Simulation summary

tetragonal Y2PdAg (P4/mmm, tetragonal) (biaxially strained by +1% in the (110) plane) was studied in hybrid DFT (HSE06), where its V/N equals 23 Å³/atom.

MgCd2Nd (Fm-3m) was studied in MACE-MPA-0 (machine-learned potential), where its V/N equals 25 Å³/atom.

Within DFT (r2SCAN), tetragonal CaTl2SiSe4 (I-42m, tetragonal) is found to have a V/N of 28 Å³/atom.

Within N12, trigonal In2AlAsSb2 (P3m1, trigonal) (biaxially strained by +2% in the (0001) plane) is found to have a V/N of 31 Å³/atom.

Within SevenNet-l3i5 (machine-learned potential), monoclinic Mo2WRu3Ni6 (C2/m, monoclinic) is found to have a V/N of 13 Å³/atom.

tetragonal ordered Zn0.25Cd0.5Hg0.25S (P-42m, tetragonal) was studied in DFT-PBEsol, where its V/N equals 23 Å³/atom.

cubic Ti2PdAu (Fm-3m, cubic) was studied in HSE12s, where its V/N equals 16 Å³/atom.

Within DFT-PBEsol, rhombohedral Ti2VC2 (R-3m, rhombohedral) is found to have a V/N of 11 Å³/atom.

ScPt2In (Fm-3m) was studied in SevenNet-0 (machine-learned potential), where its V/N equals 18 Å³/atom.

Within DFT (r2SCAN), trigonal ordered Mg0.25Cd0.25Zn0.5S (P3m1, trigonal) is found to have a V/N of 22 Å³/atom.

rhombohedral Cd3Be2SSe4 (R3m, rhombohedral) was studied in SevenNet-l3i5 (machine-learned potential), where its V/N equals 24 Å³/atom.

TaPt5 (C2/m) (+3% biaxial strain in the (001) plane) was studied in vdW-DF-C09, where its V/N equals 16 Å³/atom.

Within hybrid DFT (HSE06), monoclinic Ga5NPAs3 (Cm, monoclinic) is found to have a V/N of 20 Å³/atom.

MgZr2Ge (P4/mmm) was studied in DFT (LDA), where its V/N equals 19 Å³/atom.

Within hybrid DFT (HSE06), cubic BaPt4Cd (F-43m, cubic) is found to have a V/N of 19 Å³/atom.

Within WC, hexagonal YInCO (P63mc, hexagonal) is found to have a V/N of 15 Å³/atom.

Within HSE12s, trigonal B4P3Sb (P3m1, trigonal) (-0.5% uniaxial deformation along [1-100]) is found to have a V/N of 13 Å³/atom.

Within OFR2, hexagonal RuPt (P-6m2, hexagonal) is found to have a V/N of 14 Å³/atom.

Within PET-OMat-S (machine-learned potential), cubic LiMgHgAs (F-43m, cubic) is found to have a V/N of 20 Å³/atom.

Within DFT-PBEsol, monoclinic Ca2Sn3O8 (C2/m, monoclinic) (-1% uniaxial deformation along [010]) is found to have a V/N of 14 Å³/atom.

tetragonal Zr6Ti4AgAu (I4/mmm, tetragonal) was studied in DFT-PBEsol, where its V/N equals 19 Å³/atom.

Within DFT (r2SCAN), hexagonal Cu3Rh (P63/mmc, hexagonal) is found to have a V/N of 12 Å³/atom.

Within rev-vdW-DF2, trigonal ordered Ti0.5Zr0.5Se2 (P-3m1, trigonal) is found to have a V/N of 24 Å³/atom. In experiments on Ti0.5Zr0.5Se2 (P2/m), the volume is 23.13 Å³/atom (diffraction).

Within HSEsol, Ta5Ag (P2/m) is found to have a V/N of 17 Å³/atom.